- C<sub>3</sub>GeSi<sub>3</sub>Sn [P3m1, no. 156]: PET-OMAD-S (machine-learned potential) incompressibility 138 GPa
- S<sub>4</sub>SiSn [P-4m2, no. 115], neutral Si-on-S antisite (next to 2 Si), cell size N<sub>atoms</sub> = 24: PBE+D3(BJ) average outward movement of the atoms coordinating the defect site -0.026 angstrom, maximum change in position of a host atom 0.055 angstrom
- TiSe [Pnma], (001) surface, 15.7 Å film: DFT-PBE computed E<sub>g</sub> 0.00 eV
- BrCl<sub>3</sub>Li<sub>4</sub> [R-3m, no. 166]: PET-OMat-S (machine-learned potential) E<sub>f</sub> -1.88 eV/atom
- CdHgSTe [R3m, no. 160], neutral Cd interstitial, cell size N<sub>atoms</sub> = 28: PBE+D3(BJ) computed max. energy gap near E<sub>F</sub> 0.523 eV, computed ε(lowest unoccupied) − ε(highest occupied) 0.523 eV
- Janus SSeSn, nanosheet, 5 layers thick: rev-vdW-DF2 (remark: doubtful: the gap is so narrow that the bands may be inverted) directional harmonic mean hole mass ⟨1/m<sub>h</sub>*⟩⁻¹ 0.430 m0
- B2 CoFe [Pm-3m], Sn substituting for Fe, 1 in 16: SevenNet-0 (machine-learned potential) substitutional energy 0.94 eV
- (010) C<sub>4</sub>HfNbTa<sub>2</sub> surface [C2/m, no. 12], film thickness 4.8 Å: DFT-r2SCAN mean nearest-neighbour distance 2.168 angstrom, extent of the slab's atomic coordinates along the surface normal 3.221 angstrom, shortest nearest-neighbor distance 2.115 angstrom
- (11-20) AlAs<sub>3</sub>Ga<sub>4</sub>P<sub>2</sub> surface [R3m, no. 160], film thickness 7.9 Å: optB88-vdW (remark: doubtful: it includes the strain energy of another functional's geometry) surface energy σ 0.80 J/m²
- Li (lithium metal) [Im-3m, no. 229], neutral C interstitial, cell size N<sub>atoms</sub> = 54: DFT-PBEsol maximum change in position of a host atom 0.796 angstrom
- rhombohedral indium monoselenide, nanosheet, 1 monolayer: PBE+D3 E<sub>vac</sub> − E<sub>CBM</sub> 4.46 eV [experimental value: InSe (layered, R3m): electron affinity 4.45 eV (few layers)]
- GeO<sub>2</sub> (germania) [I4<sub>1</sub>/amd, no. 141]: r2SCAN+D3(BJ) computed max. energy gap near E<sub>F</sub> 2.988 eV, computed ε(lowest unoccupied) − ε(highest occupied) 2.988 eV [experimental value: GeO2 (amorphous): optical gap 5.63 eV]
- Nb<sub>3</sub>Si<sub>6</sub>Ti<sub>7</sub> [P-62m, no. 189]: SCAN (remark: doubtful: it includes the strain energy of another functional's geometry) E<sub>f</sub> -0.74 eV/atom
- GaInN<sub>3</sub>Sc [P3m1, no. 156], Zn substitutional on Ga, 1 of 4 replaced: DFT-PBE computed max. energy gap near E<sub>F</sub> 1.054 eV, computed ε(lowest unoccupied) − ε(highest occupied) 0.000 eV
- HfO2 [Pca21], (010) surface, 10.0 Å film: DFT-PBEsol surface energy σ 2.01 J/m²
- Ge3SSeTe(11-20) surface [P3m1], 9.9 Å film: DFT-r2SCAN IP 4.75 eV
- Ga<sub>2</sub>InN<sub>3</sub> [Cmc2<sub>1</sub>, no. 36]: r2SCAN+D3(BJ) static dielectric constant κ 10.9
- MgO<sub>6</sub>Sn<sub>2</sub>Zn [R3, no. 146]: DFT-PBE speed of sound (shear waves, polycrystal) 3.270 km/s, Debye temperature from elastic constants 478.1 K
- K<sub>2</sub>S<sub>6</sub>Sb<sub>2</sub>Zr [P-3, no. 147], neutral S-on-Sb antisite, 33-atom supercell, referenced to the pure elements: DFT-PBEsol ΔE<sub>f</sub> 2.32 eV
- WS<sub>2</sub> (tungsten disulfide) [P6<sub>3</sub>/mmc, no. 194]: rev-vdW-DF2 computed E<sub>g</sub> 0.84 eV [experimental value: band gap 1.35 eV (indirect)]
- Pb<sub>2</sub>SSe [P2/m, no. 10], neutral S monovacancy (site 1 of 2), cell size N<sub>atoms</sub> = 24: DFT-PBEsol average outward movement of the atoms coordinating the defect site -0.051 angstrom, maximum change in position of a host atom 0.104 angstrom
- TaNb6N7 [P-6m2], F substituting for N (site 2 of 4), 14.3% F: WC computed ε(lowest unoccupied) − ε(highest occupied) 0.000 eV
- (001) alpha-cristobalite silica surface, film thickness 5.2 Å: DFT-PBEsol (remark: doubtful) extent of the slab's atomic coordinates along the surface normal 4.128 angstrom
- AlCu<sub>2</sub>InO<sub>4</sub> [C2/m, no. 12]: DFT-PBEsol incompressibility 153 GPa